ordered PtGe0.5Si0.5 [Pmn2_1], (100) face, 7.3 Å slab; optB88-vdW; E_vac − EF: 5.01 eV
Hf3C2N [I4/mmm], (001) surface, 13.7 Å film; r2SCAN meta-GGA; E_vac − EF: 3.08 eV
ordered WGe0.5Si0.5 [P-6m2], (11-20) face, 9.4 Å slab; DFT (PBE); E_vac − EF: 4.39 eV
alpha-nickel sulphide, (11-20) face, 6.8 Å slab; DFT (PBE); E_vac − EF: 4.92 eV
FeNi [P-6m2], (11-20) face, 7.4 Å slab; DFT (PBE); E_vac − EF: 3.87 eV
face-centered cubic elemental rhodium, (111) face, 10.9 Å slab; rev-vdW-DF2; E_vac − EF: 5.47 eV [measured: work function 5.4 eV (fcc, (111) face)]
NiCoIrSi6 [Imm2], (100) face, 7.6 Å slab; DFT (PBE); E_vac − EF: 4.81 eV
NiCoSi2 [P2_1], (100) face, 8.8 Å slab; DFT-LDA; E_vac − EF: 5.20 eV